PBE+U predicts that Eu2CrC4 [Ibam] has a maximum local spin moment of 6.670 μB.
PET-MAD-S 1.6 (machine-learned potential) gives HfTiBN [R3m] (-0.5% isotropic strain within the (0001) plane) a volume of 11.6 Å³ per atom.
As measured, HfO2 (P21/c) has a Debye temperature of 484 K (polycrystal, from elastic constants, from sonic-resonance elastic moduli). MACE-MPA-0 (machine-learned potential) predicts that anatase HfO2 has a Debye temperature from elastic wave velocities of 327.0 K.
In experiments on InPS4 (I-4), the band gap is 3.44 eV. WC gives InPS4 [I-4] a theoretical lowest direct bandgap of 2.364 eV.
rev-vdW-DF2 gives α-SnSe [Pnma] (-2.4% (100) biaxial strain, out-of-plane dimension fixed) an energy difference ΔE with respect to the unstrained lattice of 9.504 meV per atom and a ⟨σ∥⟩ (tension positive) of -2.440 GPa.
PET-OMat-S (machine-learned potential) predicts that KTiSe2 [R3m] has a volume of 24.5 Å³ per atom.
As measured, LaAs (Fm-3m) has a volume of 29.09 Å³/atom (diffraction). r2SCAN+rVV10 predicts that rock-salt LaAs has a volume of 29.5 Å³ per atom.
Experiment gives GeO2 (P42/mnm) a band gap of 4.68 eV (rutile). HSEsol gives rutile GeO2 a theoretical lowest direct bandgap of 3.095 eV.
CHGNet 0.3.0 (machine-learned potential) gives MgCd2CoO4 [R3m] (remark: not the ground state) a volume of 14.5 Å³ per atom.
PBE+D3(BJ) gives CdI2-type HfSe2 (under uniaxial strain of -1.5% in the [11-20] direction, other dimensions fixed) a softest optical mode frequency at q = 0 (negative if unstable) of 98.59 cm^-1.
EAM (force field) predicts that TaWCo6 [P-6m2] (+0.75% isotropic strain within the (11-20) plane) has a volume of 12.2 Å³ per atom.
SevenNet-0 (machine-learned potential) predicts that α-Zr [P63/mmc] has a softest optical mode frequency at q = 0 (negative if unstable) of 57.45 cm^-1.
PBE gives CrAlC [R-3m] a density of electronic states g(E) within roughly 0.2 eV on either side of the Fermi level of 0.796 states/eV per atom.
EAM (force field) predicts that L12 PdCu3 [Pm-3m] (at the lattice parameters of AuCu3) has an arithmetic mean of the Voigt and Reuss shear moduli of 22.68 GPa, a VRH Young's modulus of 63.73 GPa, a C11 of 122.7 GPa, a C12 of 106.0 GPa, a C44 of 43.17 GPa and a Poisson's ratio (Voigt–Reuss–Hill average) of 0.405.
revTPSS predicts that Li3Au [Fm-3m] has a density of electronic states g(E) within roughly 0.2 eV on either side of the Fermi level of 0.326 states/eV per atom and a ⟨vF⟩ of 7.260 10⁵ m/s.
r²SCAN predicts that a 2D form of CrPCl (+3% in-plane uniaxial strain perpendicular to the shortest lattice vector) has a maximum local spin moment of 2.695 μB.
PET-MAD-S 1.6 (machine-learned potential) gives TiNbN2 [C2/m] an arithmetic mean of the Voigt and Reuss shear moduli of 135.9 GPa, a VRH Young's modulus of 348.9 GPa, a Poisson's ratio (Voigt–Reuss–Hill average) of 0.283, a longitudinal wave speed cL in a polycrystal of 8.071 km s⁻¹, an isotropic aggregate VS of 4.437 km s⁻¹ and a Debye temperature from elastic wave velocities of 680.1 K.
r²SCAN gives Sc2InGaO6 [R3] (+1% biaxial strain in the (0001) plane) an energy difference ΔE with respect to the unstrained lattice of 2.558 meV per atom and a ⟨σ∥⟩ (tension positive) of 3.712 GPa.
MACE-MPA-0 (machine-learned potential) gives Zr2Ni2ZnGe [Amm2] (under uniaxial strain of +2% in the [010] direction, other dimensions fixed) an energy difference ΔE with respect to the unstrained lattice of 3.995 meV per atom and a tension-positive uniaxial stress of 4.001 GPa.
LDA gives double perovskite Sr2CrMoO6 [Fm-3m] a net magnetization of 0.20 μ_B/atom.
PBEsol gives Cu2SSe [P3m1] a volume of 17.6 Å³ per atom.
PBEsol gives Sr2Ag2SiGe [Pmm2] a density of electronic states g(E) within roughly 0.2 eV on either side of the Fermi level of 0.375 states/eV per atom.
PBE predicts that AgInTe2 [P-4m2] (+2.4% shear deformation between [001] and [110]) has an energy difference ΔE with respect to the unstrained lattice of 1.045 meV per atom and a shear stress σs of 0.454 GPa.
r²SCAN predicts that Ta6AlSnC4 [P-6m2] has a theoretical electronic band gap of 0.00 eV.